1. rhombohedral FeBiO₃ [R3c]: DFT (r2SCAN) (remark: without scattering by spins) κ_lat along the a axis at 300 K from the phonon Boltzmann equation in r2SCAN 3.55 W/(m K), lattice thermal conductivity along the b axis at 300 K (BTE, r2SCAN) 3.55 W/(m K), lattice thermal conductivity along [001] at 300 K obtained by solving the BTE with r2SCAN force constants 3.40 W/(m K), average lattice thermal conductivity κ_L at 300 K without isotope scattering (Boltzmann transport equation, r2SCAN) 3.50 W/(m K), r2SCAN Boltzmann-transport lattice thermal conductivity κ_l along the best-conducting direction at 300 K 3.55 W/(m K); vs experimental value: thermal conductivity 2.17 W/(m K) (295 K, optothermal Raman thermometry)
2. stannite SnHgCu₂Te₄(102): r²SCAN+rVV10 γ_surf 0.47 J/m²
3. Cd₃TeS₂ [Cc]: DFT (r2SCAN) shear elastic modulus 16 GPa, modulus of elasticity in tension 44 GPa
4. Ga₁₀CdO₁₆ [R3m]: DFT (r2SCAN) atomic volume 10.7 Å³ per atom
5. Sc₂GeI₂ [R3̄m]: strained cells' stresses (r²SCAN+rVV10) longitudinal modulus C_L as entered in AMSET 56 GPa
6. ZnGdAsO [P4/nmm]: DFT (r2SCAN) net spin moment 0.00 μ_B/atom
7. CoFe₈ [R3̄]: DFT (r2SCAN) ΔH_f -0.06 eV/atom
8. PtScLa [P4/nmm]: Meep, on r²SCAN dense-line contrast of the mask 93.0 %, two-pitch best-focus delta of the mask 12.0 nm
9. Bi₂La₃Te [Immm], start: r²SCAN: G₀W₀@r²SCAN G_0W_0(r²SCAN) QP spectral weight Z at the Fermi energy 0.67, G0W0 band narrowing at the Fermi level (r2SCAN starting point) -72 %, occupied quasiparticle bandwidth from one-shot GW on r2SCAN 5.04 eV
10. ordered MgTe₀.₅Se₀.₅ [R3m]: DD-r²SCANH with spin-orbit coupling computed band gap 3.16 eV
11. orthorhombic CoLa₂O₄(111): DFT (r2SCAN) γ_surf 1.00 J/m²
12. ikunolite (Bi₄S₃): r²SCAN+rVV10 ΔH_f -0.28 eV/atom